monoclinic Ag2Cr2GeS6 (space group C2/m), (0 0 1) surface plane, terminated by a half layer of Ag over 3 S, from the bulk band edges
functional: r²SCAN
ionisation energy: 4.32 eV

tetragonal CdZnTe2 (cadmium zinc telluride) (space group I-42d), Te_{Cd}
functional: HSE
E(2-/1-) - E_VBM: 1.50 eV
E_CBM - E(2-/1-): 0.38 eV

L12 Ni3Pt (space group Pm-3m), dilute Co solute
functional: r²SCAN
remark: it replaces Ni
enthalpy of solution at saturation: -0.02 eV
ΔV: 0.4 Å³ per solute atom
solute magnetic moment: 2.1 Bohr magnetons

orthorhombic K2LiAlP2 (potassium lithium aluminum phosphide) (space group Ibam), excess electron self-trapped as a small polaron
functional: r²SCAN
remark: no self-trapped carrier was found
polaron self-trapping energy: 0.00 eV

ZnTe0.889S0.111 (space group F-43m), chemically disordered alloy
functional: HSE
computed VBM–CBM gap: 2.19 eV

Ni0.125Mg0.875MoO4 (space group P2/c), chemically disordered alloy
functional: r2SCAN+U
average Ni–O bond length: 2.07 Å
average Mg–O bond length: 2.09 Å

Ti6Si2B (space group P-62m), (11-20) surface, ending in 2 Ti over Si2B and, on the other side, ending in Ti over 2 Ti
functional: r²SCAN
surface energy averaged over both terminations: 2.40 J/m^2
directionally averaged mean tensile surface stress f: 2.0 N/m

cubic BiPtTe (bismuth platinum telluride) (space group P213), (1 1 0) surface plane, terminated by a half layer of Te over BiPt2Te
functional: r2SCAN+rVV10
specific surface energy: 0.81 J/m^2

tetragonal FePt4 intermetallic (space group I4/m), (1 1 0) surface plane, terminated by Pt over Pt and Pt
functional: r²SCAN
vacuum work function: 5.17 eV

tetragonal Fe3Co intermetallic (space group I4/mmm), (1 0 0) surface plane, terminated by Fe3Co over Fe3Co
functional: r²SCAN
specific surface energy: 2.63 J/m^2

monoclinic Na2Ca3B5O8(SO4)2(OH)2Cl (space group C2/c), Cl_{O}, at (0.22, 0.03, 0.39), Wyckoff 8f, defect E_form minimized over allowed chemical potentials
functional: r2SCAN with HSE06 band edges
defect formation energy of the +1 charge state for E_F at the valence band edge: -0.28 eV
defect formation energy of the 0 charge state for E_F at the valence band edge: 4.54 eV
defect formation energy of the -1 charge state for E_F at the valence band edge: 9.00 eV

tetragonal ZnBeGe2N4 (space group I-4), Gd_{Zn}
functional: r2SCAN with HSE06 band edges
remark: 4f levels left out
E(0/1+) - E_VBM: 3.79 eV
E_CBM - E(0/1+): 0.04 eV

Ba2Y2O5 (space group C2/m), interstitial H
functional: DD-RSH-CAM
E(1-/1+) - E_VBM: 4.13 eV
E_CBM - E(1-/1+): 1.58 eV

orthorhombic BaSi2O5 (space group Pnma), P_{Si}
functional: DD-RSH-CAM
E(1-/1+) - E_VBM: 7.21 eV
E_CBM - E(1-/1+): 1.94 eV

rutile MgF2, Cl_{F}
functional: HSE
remark: further charges may be stable
E(0/2+) - E_VBM: 1.46 eV
E_CBM - E(0/2+): 8.02 eV

tetragonal Sr2MgWO6 (strontium magnesium tungsten oxide) (space group I4/m), (1 0 1) surface plane, terminated by a half layer of Mg over O
functional: r²SCAN
specific surface energy: 1.38 J/m^2

diamond cubic Si (space group Fd-3m), vacancy of Si next to a vacancy of Si
functional: HSE
defect magnetic moment μ in the q = +1 state: 1 Bohr magnetons
defect magnetic moment μ in the q = 0 state: 0 Bohr magnetons
defect magnetic moment μ in the q = -2 state: 0 Bohr magnetons

4H-SiC, interstitial Ge diffusion, q = 0
functional: HSE
remark: this method missed its lab check
E_mig (within the (0 0 1) plane): 1.98 eV

CdZnGe2As4 (space group I-4), (001) surface, ending in half a plane of As over ZnGe and, on the other side, ending in half a plane of As over CdGe
functional: r²SCAN
surface energy averaged over both terminations: 0.73 J/m^2
directionally averaged mean tensile surface stress f: 1.0 N/m

cubic Tl7Ag36Te22 (thallium silver telluride) (space group Fm-3m)
functional: r2SCAN+rVV10
volume: 24.8 A^3/atom
measured: volume 25.28 Å³/atom (diffraction)

rhombohedral Y2GeI2 (space group R-3m)
functional: r2SCAN+rVV10
energy cost of exfoliation per unit area (ΔE_exf): 13.9 meV/Å²
energy of exfoliation: 43 meV atom⁻¹
ionization potential (IP) of the isolated layer: 4.73 eV

Cu3N (space group Pm-3m), (100) surface, ending in half a plane of Cu over Cu2N
functional: r²SCAN
vacuum work function: 3.53 eV
measured: Cu3N (Pm-3m): work function 5.06 eV

Sr2V0.733Rh0.267O4 (space group I4/mmm), chemically disordered alloy
functional: r2SCAN+U
formation energy from the elements: -2.85 eV per atom

β-Si3N4, H_{i}-C_{N}
functional: HSE
defect magnetic moment μ in the q = +2 state: 0 Bohr magnetons
defect magnetic moment μ in the q = 0 state: 0 Bohr magnetons
defect magnetic moment μ in the q = -2 state: 0 Bohr magnetons

C-type La2O3, (1 1 1) surface plane, terminated by 3 O over 3 O and 3 O, from the bulk band edges
functional: HSE
conduction band minimum below the vacuum level: 1.00 eV
measured: La2O3 (P-3m1): electron affinity 1.9 eV

CsCu5Se3 (space group Pmma), (001) surface, ending in Cs over 2 Se
functional: r²SCAN
remark: The ionisation energy lies outside the usual range, so it may be wrong
outward displacement of the outermost Cs atoms relative to the slab centre: -0.48 Å

Nb3Si0.5B1.5 (space group P4/mbm), chemically disordered alloy
functional: r²SCAN
average NN distance d(Si–Si): 2.25 Å
average Si–B bond length: 2.11 Å
average NN distance d(B–B): 1.90 Å

tetragonal ZnMn2F6 (zinc manganese fluoride) (space group P42/mnm), (1 1 0) surface plane, terminated by 3 F over Zn2Mn4F6, from the bulk band edges
functional: HSE
conduction band minimum below the vacuum level: 3.32 eV

β-Sn (space group I41/amd), (1 1 0) surface plane, terminated by Sn over Sn
functional: r²SCAN
vacuum work function: 4.42 eV
measured: Sn (β (white), I41/amd): work function 4.42 eV (photoelectric)

rhombohedral Sr3CaIrO6 (strontium calcium iridium oxide) (space group R-3c), (10-11) surface plane, terminated by O over SrCa, from the bulk band edges
functional: r²SCAN
ionisation energy: 2.51 eV

monoclinic Na2Sn2S3 (sodium tin sulfide) (space group Cm)
functional: r2SCAN+rVV10
Sn–S nearest-neighbor distance: 2.52 Å
Na–S nearest-neighbor distance: 2.70 Å

IrSbAs (space group P21/c), Sb vacancy
functional: r2SCAN with HSE06 band edges
remark: further charges may be stable
ZPL of the conduction-band-to-defect transition (initial charge state 0): 0.64 eV
lattice reorganization energy λ (e⁻ capture, initial q = 0): 0.14 eV
⟨ħω⟩ (e⁻ capture, initial q = 0): 18 meV
Huang–Rhys factor (lower bound) for electron capture in the 0 charge state: 8.1
classical CC-diagram barrier to nonradiative electron trapping by a defect of charge 0: 0.43 eV
free-to-bound emission peak (radiative electron capture, initial q = 0): 0.50 eV